Calculated properties

Calculations on Ca3Cu2Al7 in R-3m with r2SCAN yield an ω_max(Γ) without LO-TO splitting of 382 cm⁻¹, a frequency of the lowest-lying optical mode of 86 cm⁻¹ and an in-phase vibration frequency of Ca and its periodic replicas of 180 cm⁻¹.

With r²SCAN+rVV10, we obtain for Cs2LiRhF6 in P-3m1 an ω_max(Γ) without LO-TO splitting of 562 cm⁻¹, a Raman shift of the most intense peak of 526 cm⁻¹, a scattering efficiency S of the strongest band at Raman shifts above 50 cm⁻¹ of 71.7 10⁻⁹ per cm and steradian, a Raman efficiency summed over all non-longitudinal modes above 50 cm⁻¹ of 173.3 10⁻⁹ per cm and steradian and an area of the strongest Raman peak normalized to the total area above 50 cm⁻¹ (LO phonons omitted) of 41 %.

With r2SCAN, we obtain for Hf2ZrTiH4 in Cmmm an ω_max(Γ) without LO-TO splitting of 1368 cm⁻¹, a frequency of the lowest-lying optical mode of 93 cm⁻¹ and an in-phase vibration frequency of H and its periodic replicas of 1277 cm⁻¹.

With r2SCAN, we obtain for ZrGeO4 in I41/a an ω_max(Γ) without LO-TO splitting of 794 cm⁻¹, a wavenumber of the most intense Raman band in the 700–1400 cm⁻¹ region of 794 cm⁻¹, a Raman scattering efficiency of the strongest peak in the 700–1400 cm⁻¹ range of 75.5 10⁻⁹ per cm and steradian, a Raman efficiency summed over all non-longitudinal modes between 700 and 1400 cm⁻¹ of 121.0 10⁻⁹ per cm and steradian and a fraction of the full spectrum's integrated Raman intensity due to the strongest line from 700 to 1400 cm⁻¹ of 15 %. In the lab, ZrGeO4 (I41/a) shows a highest zone-centre phonon of 802 cm⁻¹ (powder, Raman spectroscopy).

Calculations on ScHfGaGe3 in Amm2 with r2SCAN yield an ω_max(Γ) without LO-TO splitting of 285 cm⁻¹, a frequency of the lowest-lying optical mode of 85 cm⁻¹ and an in-phase vibration frequency of Sc and its periodic replicas of 225 cm⁻¹.

Calculations on cubic K2Sn2O3 with r2SCAN yield an ω_max(Γ) without LO-TO splitting of 658 cm⁻¹, a strongest IR peak wavenumber of 531 cm⁻¹, a strength of the most intense infrared absorption line normalised to the summed strength of all lines of 56 %, an integrated molar absorption coefficient of the strongest IR line of 2891 km/mol per formula unit and a volume-normalized sum of all IR mode intensities of 35.22 km/mol per Å³.

With r2SCAN, we obtain for LaPt2Au3 in P6/mmm an ω_max(Γ) without LO-TO splitting of 209 cm⁻¹, a frequency of the lowest-lying optical mode of 33 cm⁻¹ and an in-phase vibration frequency of La and its periodic replicas of 67 cm⁻¹.

Calculations on AlSnF5 in C2/c with r2SCAN yield an ω_max(Γ) without LO-TO splitting of 619 cm⁻¹.

With r2SCAN, we obtain for ilmenite sodium niobate an ω_max(Γ) without LO-TO splitting of 795 cm⁻¹, a wavenumber of the most intense Raman band in the 120–400 cm⁻¹ region of 286 cm⁻¹, a Raman scattering efficiency of the strongest peak in the 120–400 cm⁻¹ range of 92.7 10⁻⁹ per cm and steradian, a Raman efficiency summed over all non-longitudinal modes between 120 and 400 cm⁻¹ of 283.9 10⁻⁹ per cm and steradian and a fraction of the full spectrum's integrated Raman intensity due to the strongest line from 120 to 400 cm⁻¹ of 10 %.

With r2SCAN, we obtain for YOs3B2 in P6/mmm an ω_max(Γ) without LO-TO splitting of 654 cm⁻¹ and a frequency of the lowest-lying optical mode of -37 cm⁻¹.

With r²SCAN+rVV10, we obtain for lithium tetrabromogallate in I-4 an ω_max(Γ) without LO-TO splitting of 326 cm⁻¹, a wavenumber of the most intense Raman band in the 120–400 cm⁻¹ region of 203 cm⁻¹, a Raman scattering efficiency of the strongest peak in the 120–400 cm⁻¹ range of 322.9 10⁻⁹ per cm and steradian, a Raman efficiency summed over all non-longitudinal modes between 120 and 400 cm⁻¹ of 351.4 10⁻⁹ per cm and steradian and a fraction of the full spectrum's integrated Raman intensity due to the strongest line from 120 to 400 cm⁻¹ of 42 %.

With r2SCAN, we obtain for Cu2ZnO4 in I4_1/amd an ω_max(Γ) without LO-TO splitting of 696 cm⁻¹, a Raman shift of the most intense peak of 670 cm⁻¹, a scattering efficiency S of the strongest band at Raman shifts above 50 cm⁻¹ of 9055.2 10⁻⁹ per cm and steradian, a Raman efficiency summed over all non-longitudinal modes above 50 cm⁻¹ of 11626.6 10⁻⁹ per cm and steradian and an area of the strongest Raman peak normalized to the total area above 50 cm⁻¹ (LO phonons omitted) of 78 %.

Calculations on Li3Zn2Co3O8 in R-3m with r²SCAN+rVV10 yield an ω_max(Γ) without LO-TO splitting of 648 cm⁻¹, a strongest IR peak wavenumber of 500 cm⁻¹, a strength of the most intense infrared absorption line normalised to the summed strength of all lines of 31 %, an integrated molar absorption coefficient of the strongest IR line of 2839 km/mol per formula unit and a volume-normalized sum of all IR mode intensities of 67.88 km/mol per Å³.

With r²SCAN+rVV10, we obtain for sodium hexachlorohafnate in P-31m an ω_max(Γ) without LO-TO splitting of 335 cm⁻¹, a wavenumber of the most intense Raman band in the 120–400 cm⁻¹ region of 157 cm⁻¹, a Raman scattering efficiency of the strongest peak in the 120–400 cm⁻¹ range of 103.5 10⁻⁹ per cm and steradian, a Raman efficiency summed over all non-longitudinal modes between 120 and 400 cm⁻¹ of 253.8 10⁻⁹ per cm and steradian and a contribution of the strongest Raman mode between 120 and 400 cm⁻¹ to the total peak area above 50 cm⁻¹ (without longitudinal optical modes) of 36 %.

With r2SCAN, we obtain for TlLaMo2O8 in I-4 an ω_max(Γ) without LO-TO splitting of 896 cm⁻¹, a wavenumber of the most intense Raman band in the 120–400 cm⁻¹ region of 315 cm⁻¹, a Raman scattering efficiency of the strongest peak in the 120–400 cm⁻¹ range of 358.1 10⁻⁹ per cm and steradian, a Raman efficiency summed over all non-longitudinal modes between 120 and 400 cm⁻¹ of 1350.7 10⁻⁹ per cm and steradian and a fraction of the full spectrum's integrated Raman intensity due to the strongest line from 120 to 400 cm⁻¹ of 12 %.

With r²SCAN+rVV10, we obtain for GaSCl in Pnma an ω_max(Γ) without LO-TO splitting of 431 cm⁻¹, a Raman shift of the most intense peak of 335 cm⁻¹, a scattering efficiency S of the strongest band at Raman shifts above 50 cm⁻¹ of 691.9 10⁻⁹ per cm and steradian, a Raman efficiency summed over all non-longitudinal modes above 50 cm⁻¹ of 1601.5 10⁻⁹ per cm and steradian and an area of the strongest Raman peak normalized to the total area above 50 cm⁻¹ (LO phonons omitted) of 43 %.